Crystal  Space group  Case  Theory  Remark  Volume [Å³/atom]  experiment
Ba$_3$Ti$_2$O$_7$  Fmm2  (001) biaxial strain, ε = -1%  rigid-ion Morse (force field)  doubtful  14  -
LaFeGe$_3$  I4mm  -  rev-vdW-DF2  -  19  volume 19.01 Å³/atom (295 K, diffraction)
pyrite-type osmium diselenide  -  (001) biaxial strain, ε = -3.6%  MACE-MPA-0 (machine-learned potential)  -  17  unstrained OsSe2 (Pa-3): volume 17.52 Å³/atom (diffraction)
rocksalt cesium chloride  -  -  DFT-PBEsol  -  41  volume 43.24 Å³/atom (diffraction)